formula  space group  system  functional  remark  result  experiment
MgCa4Ba  P4/mmm  point defect Ag(Mg), 1 out of 4  r²SCAN  -  substitution energy E_sub -0.24 eV  -
Cu3Mg2P  P63/mmc  point defect Au(Mg), 1 out of 12  GGA-PBEsol  -  average DOS within approximately ±0.4 eV of the Fermi level 0.227 states/eV per atom  -
CuIrMg4  P4/mmm  -  PET-OMat-S (machine-learned potential)  -  elastic constant C44 59.95 GPa; Poisson's ratio from the Hill-averaged bulk and shear moduli 0.247; isotropic aggregate V_P 4.564 km s⁻¹; shear sound speed (polycrystalline) 2.644 km s⁻¹; Θ_D (elastic) 338.1 K  -
ZnCuAs  Cmc21  point defect S(As), 1 out of 8  GGA-PBEsol  doubtful: this method may have relaxed the cell to another structure than the given one  substitution energy E_sub -0.08 eV  -
Ta4SrO11  P6322  point defect Bi(Ta) (site 1 of 2), 1 out of 8  TPSSh  -  calculated maximum gap around the Fermi energy 3.175 eV; calculated HOMO-LUMO energy gap ΔE_HL 3.175 eV  -
lanthanum cobalt manganese oxide (La2CoMnO6)  P21/c  (010) slab, 5.4 Å thin film  r²SCAN  -  highest spin moment of any atom 3.203 μ_B  -
Cd4ZnS5  R3m  -  GGA-PBEsol  -  elastic constant C13 45.49 GPa; elastic constant C33 108.0 GPa; elastic constant C44 16.63 GPa; Poisson's ratio from the Hill-averaged bulk and shear moduli 0.362; isotropic aggregate V_P 4.330 km s⁻¹; shear sound speed (polycrystalline) 2.014 km s⁻¹  -
KIrS2  P-3m1  (11-20) surface, 7.3 Å film  GGA-PBEsol  -  surface energy σ 0.94 J/m²  -
tungsten monoboride (WB)  C2/c  point defect Br(B), 1 out of 14  r²SCAN  -  substitution energy E_sub 9.39 eV  -
Cu3Au-type InPt3  -  point defect Y(In), 1 out of 8  LDA (VWN)  -  average DOS within approximately ±0.4 eV of the Fermi level 0.694 states/eV per atom  -
MnCrSe4  P2/m  atomically thin sheet, 2-layer slab  HSE  -  average DOS within approximately ±0.2 eV of the Fermi level 0.220 states/eV per atom; electron spin polarization in an energy window around E_F 45.22 %; highest spin moment of any atom 3.640 μ_B  -
NiSbS  P213  Ge substituting for Sb, 1 in 8  r²SCAN  -  cell length a 5.895 angstrom; average nearest-neighbor distance at the 4-coordinate dopant site 2.453 angstrom; change in average atomic volume -1.802 %  -
lithium iron(II) phosphate (LiFePO4)  Cmcm  -  HSEsol  -  calculated HOMO-LUMO energy gap ΔE_HL 3.067 eV; highest spin moment of any atom 3.571 μ_B  LiFePO4 (Pnma): ordered moment 4.09 μB (for Fe)
TaSn2S3Se3  Cm  -  r²SCAN+D3(BJ)  doubtful: the average over energy may be far from the value at the Fermi level itself, and can even change the other way  average DOS within approximately ±0.4 eV of the Fermi level 0.243 states/eV per atom  -
MnFeAl4  P4/mmm  -  GGA-PBEsol  -  cell length a 2.991 angstrom; lattice constant c 8.537 angstrom  -
Sn2Ir2Ba  I4/mmm  (101) slab, 12.5 Å thin film  PET-MAD-S 1.6 (machine-learned potential)  -  surface energy σ 1.01 J/m²  -
Ni2Nb2GeSi  P4mm  point defect Mo(Nb) (next to 4 Ge, 4 Nb, 4 Ni and 1 Si), 1 out of 8  r²SCAN  -  cell length a 3.567 angstrom; lattice constant c 6.487 angstrom; average nearest-neighbor distance at the 13-coordinate dopant site 2.901 angstrom; change in average atomic volume -0.795 %  -
Sn7In6  R-3m  -  GGA-PBEsol  -  formation energy from the elements 0.06 eV/atom  -
MgZnV2O6  Amm2  -  r²SCAN  -  highest spin moment of any atom 1.035 μ_B; excess enthalpy over a mechanical mixture of Cmcm MgVO3 and Cmcm ZnVO3 -0.435 meV/atom  -
Sc3InO6  R-3  Y substituting for Sc (site 1 of 2), 1 in 12  GGA-PBEsol  -  substitution energy E_sub 0.29 eV  -
La3Ir3Ga2  P21/m  -  r²SCAN+SOC  -  average DOS within approximately ±0.4 eV of the Fermi level 0.627 states/eV per atom  -
Pd6Pt2AsP  Cm  -  PBEsol+DMFT  -  largest long-lived d-shell local moment in the paramagnetic state 0.029 μ_B; largest instantaneous d-shell magnetic moment 0.733 μ_B; quasiparticle mass enhancement 1.036  -
ZnPbO2  P4mm  atomically thin sheet, thickness 1 layer  rev-vdW-DF2  -  cleavage energy E_cl 0.25 J/m²  -
zircon-type ScVO4  I41/amd  (110) surface, 9.6 Å film  vdW-DF3-opt2  -  valence band maximum below the vacuum level 7.97 eV  -